DFT results

hexagonal WSi2 / r2SCAN / volume per atom 13 Å^3/atom; vs experimental value: WSi2 (I4/mmm): volume 13.48 Å³/atom (diffraction)
AgCd2GaO4 in I-42m / r2SCAN / volume per atom 15 Å^3/atom